HSE06, corrected for spin-orbit coupling run on K2Se6Sn2Zn [P4/ncc, No. 130] finished: computed Eg (direct) = 2.53 eV
DD-r2SCANH with spin-orbit coupling run on P-phase NaNbO3, at the r2SCAN geometry finished: computed Eg (direct) = 4.53 eV; vs experiment: smallest direct gap = 4.45 eV (295 K, spectroscopic ellipsometry)
HLE17 run on AuCdCsS2 [Cmme, No. 67], r2SCAN+rVV10 optimized structure finished: computed Eg (direct) = 3.18 eV
DD-RSH-CAM with spin-orbit coupling run on Ba2O8V2Zn [P21/c, No. 14], at the r2SCAN geometry finished: computed Eg (direct) = 7.10 eV
vdW-DF2 run on Ba2O11Te2V2 [P21/m, No. 11] finished: computed Eg (direct) = 3.12 eV
HISS run on B3Cd4GdO10 [Cm, No. 8], at the r2SCAN geometry finished: computed Eg (direct) = 4.70 eV
PBE0 run on HLiO [P4/nmm, No. 129] finished: computed Eg (direct) = 6.58 eV
an optimally tuned hybrid with spin-orbit coupling run on orthorhombic LaInO3 [Pnma], on the r2SCAN structure finished: computed Eg (direct) = 4.80 eV